Simulation summary

With PET-MAD-S 1.6 (machine-learned potential), we obtain for a two-dimensional structure of gallium monosulfide (GaS) a lowest optical phonon at the zone centre (negative if imaginary) of 71.19 cm⁻¹.
With DFT (PBE), we obtain for Ga$_4$P$_2$AsSb (Cm, No. 8) a formation energy of -0.3 eV/atom.
With HSE06@PBE, we obtain for La$_2$SrP$_2$Cl$_2$ (Cc, No. 9) ((001)-plane biaxial strain: +1%) a calculated smallest direct gap of 1.919 eV.
Calculations on zinc silicon nitride (ZnSiN$_2$) (P$\bar{6}$m2, No. 187) with PBEsol+D3+SOC yield a density of states within about 0.2 eV of the Fermi level of 0.272 states/eV per atom and a mean Fermi velocity of 5.113 10⁵ m/s.
With PBE+D3(BJ), we obtain for iridium(IV) sulfide (IrS$_2$) (P$\bar{3}$m1, No. 164) a lowest optical phonon at the zone centre (negative if imaginary) of 217.4 cm⁻¹.
Calculations on B2 ZrCu ([110] axis strained by +1.6%, remaining dimensions unchanged) with DFT (PBEsol) yield a density of states within about 0.2 eV of the Fermi level of 1.331 states/eV per atom, a mean Fermi velocity of 3.041 10⁵ m/s, a spin polarisation near the Fermi level of -4.29 %, a largest spin moment on one atom of 0.118 μB and an energy relative to the unstrained cell of 1.819 meV/atom.
Measurements on AlAs (zinc blende, F-43m) find a highest zone-centre phonon of 363 cm⁻¹ (Raman). With DFT (PBEsol), we obtain for wurtzite aluminium arsenide (P6$_3$mc, No. 186) (remark: without LO-TO splitting) a highest zone-center phonon of 357 cm-1.
With DFT (PBE), we obtain for Zn$_5$MnO$_6$ (P3m1, No. 156) ([11$\bar{2}$0] axis strained by +3%, remaining dimensions unchanged) a mean distance to the nearest neighbour of 2.028 Å, a shortest distance from Mn to its first shell of neighbours of 2.050 Å and a longest distance from Mn to its first shell of neighbours of 2.063 Å.